DFT results

| Crystal | Symmetry | Case | Functional | Result | experiment |
|---|---|---|---|---|---|
| Ba2Bi2O7 | C2/m | - | GGA-PBEsol | computed band gap 1.0 eV | - |
| RhBi2 | C2/m | - | rev-vdW-DF2 | DOS within ~0.2 eV of EF 0.580 states/eV per atom | - |
| γ-Si₃N₄ | - | +1.5% biaxial strain in the (111) plane | PBEsol+D3(BJ) | computed band gap 3.0 eV | unstrained Si3N4 (Fd-3m): band gap = 4.85 eV (powder, soft X-ray emission and absorption) |
| MgSc₂Co | P4/mmm | - | GGA-PBEsol | ΔHf -0.2 eV atom⁻¹ | - |